When BaCaH2Te [No. 63] is calculated with a learned potential, on a structure that the potential relaxed and DFT didn't, the MLIP-relaxed volume (no DFT relaxation) is 22.30 A^3/atom, the MLIP formation energy (MLIP-relaxed structure, no DFT relaxation) is -1.146 eV/atom and the MLP-predicted formation energy with respect to competing phases for a structure relaxed by the MLP only, without DFT is 73 meV atom⁻¹. We ran a learned potential, on a structure that the potential relaxed and DFT didn't on sodium titanium nitride (Na2TiN2) [No. 164] and found that its MLIP-relaxed volume (no DFT relaxation) is 14.83 A^3/atom, its MLIP formation energy (MLIP-relaxed structure, no DFT relaxation) is -0.584 eV/atom and its MLP-predicted formation energy with respect to competing phases for a structure relaxed by the MLP only, without DFT is 179 meV atom⁻¹. When Li5BO4 [No. 2] is calculated with a learned potential, on a structure that the potential relaxed and DFT didn't, the MLIP-relaxed volume (no DFT relaxation) is 7.62 A^3/atom, the MLIP formation energy (MLIP-relaxed structure, no DFT relaxation) is -2.328 eV/atom and the MLP-predicted formation energy with respect to competing phases for a structure relaxed by the MLP only, without DFT is 77 meV atom⁻¹. We ran a learned potential, on a structure that the potential relaxed and DFT didn't on intermetallic LuFe2Ga4 [No. 139] and found that its MLIP-relaxed volume (no DFT relaxation) is 15.20 A^3/atom, its MLIP formation energy (MLIP-relaxed structure, no DFT relaxation) is -0.302 eV/atom and its MLP-predicted formation energy with respect to competing phases for a structure relaxed by the MLP only, without DFT is 105 meV atom⁻¹. When MgH10SO8 [No. 1] is calculated with a learned potential, on a structure that the potential relaxed and DFT didn't, the MLIP-relaxed volume (no DFT relaxation) is 8.88 A^3/atom. When La4Ti3O9S3 [No. 129] is calculated with a learned potential, on a structure that the potential relaxed and DFT didn't, the MLIP-relaxed volume (no DFT relaxation) is 15.63 A^3/atom, the MLIP formation energy (MLIP-relaxed structure, no DFT relaxation) is -3.273 eV/atom and the MLP-predicted formation energy with respect to competing phases for a structure relaxed by the MLP only, without DFT is 30 meV atom⁻¹. We ran a learned potential, on a structure that the potential relaxed and DFT didn't on CsKMoO4 [Cc] and found that its MLIP-relaxed volume (no DFT relaxation) is 24.64 A^3/atom, its MLIP formation energy (MLIP-relaxed structure, no DFT relaxation) is -2.150 eV/atom and its MLP-predicted formation energy with respect to competing phases for a structure relaxed by the MLP only, without DFT is 95 meV atom⁻¹. When sodium lanthanum aluminum fluoride (NaLaAlF7) [No. 4] is calculated with a learned potential, on a structure that the potential relaxed and DFT didn't, the MLIP-relaxed volume (no DFT relaxation) is 12.74 A^3/atom, the MLIP formation energy (MLIP-relaxed structure, no DFT relaxation) is -3.956 eV/atom and the MLP-predicted formation energy with respect to competing phases for a structure relaxed by the MLP only, without DFT is 39 meV atom⁻¹. When CuTc2O6 [P42/mnm] is calculated with a learned potential, on a structure that the potential relaxed and DFT didn't, the MLIP-relaxed volume (no DFT relaxation) is 10.53 A^3/atom, the MLIP formation energy (MLIP-relaxed structure, no DFT relaxation) is -1.249 eV/atom and the MLP-predicted formation energy with respect to competing phases for a structure relaxed by the MLP only, without DFT is 40 meV atom⁻¹. We ran a learned potential, on a structure that the potential relaxed and DFT didn't on Na3BO3 [No. 36] and found that its MLIP-relaxed volume (no DFT relaxation) is 11.81 A^3/atom, its MLIP formation energy (MLIP-relaxed structure, no DFT relaxation) is -2.226 eV/atom and its MLP-predicted formation energy with respect to competing phases for a structure relaxed by the MLP only, without DFT is -69 meV atom⁻¹. As measured, Na3BO3 (P21/c) has a volume of 12.18 Å³/atom (diffraction). When Na6Si2O7 [No. 1] is calculated with a learned potential, on a structure that the potential relaxed and DFT didn't, the MLIP-relaxed volume (no DFT relaxation) is 12.74 A^3/atom, the MLIP formation energy (MLIP-relaxed structure, no DFT relaxation) is -2.464 eV/atom and the MLP-predicted formation energy with respect to competing phases for a structure relaxed by the MLP only, without DFT is 35 meV atom⁻¹. Measurements on Na6Si2O7 (phase not stated) find a formation enthalpy of -3632 kJ/mol (298 K). When lithium lutetium tungsten oxide (LiLuW2O8) [No. 2] is calculated with a learned potential, on a structure that the potential relaxed and DFT didn't, the MLIP-relaxed volume (no DFT relaxation) is 12.76 A^3/atom, the MLIP formation energy (MLIP-relaxed structure, no DFT relaxation) is -2.679 eV/atom and the MLP-predicted formation energy with respect to competing phases for a structure relaxed by the MLP only, without DFT is 46 meV atom⁻¹.